Li2MgIn (#225) | HSE | ΔEf: -0.26 eV/atom
CuAu-ordered AgInSe2 (P-4m2) | GGA-PBEsol | volume per atom: 27.3 Å³ per atom [experiment: AgInSe2 (I-42d): volume 27.27 Å³/atom (diffraction)]
Mg3Se2Te (#119) | LDA+SOC | computed minimum direct band gap: 1.662 eV
Ag2HgCl2Br2 (#5) | r²SCAN | length of lattice vector a: 8.433 angstrom | length of lattice vector c: 5.986 angstrom | density: 5.145 g cm⁻³ | mean nearest-neighbour (NN) spacing: 2.582 angstrom | ∠(a, c) of the conventional cell: 133.8 degrees
Tl3H2Cl (#71), under 1.5 GPa | HSE | computed band gap Eg: 0.00 eV
V2TiMoSi4 (#25) | TPSS | electronic DOS in a window of about ±0.2 eV centered on the Fermi energy: 0.671 states/eV per atom
ZrTi2AlB (#123) | HSEsol | elastic modulus C33: 349.8 GPa | elastic modulus C44: 83.23 GPa | νH: 0.194 | longitudinal acoustic velocity (polycrystalline average): 7.949 km/s | speed of sound (shear waves, polycrystal): 4.898 km/s | ΘD (elastic): 633.8 K
Sc3VO4Br4 (#42) | r2SCAN+D3(BJ) | d_max from V to its first coordination shell: 2.140 angstrom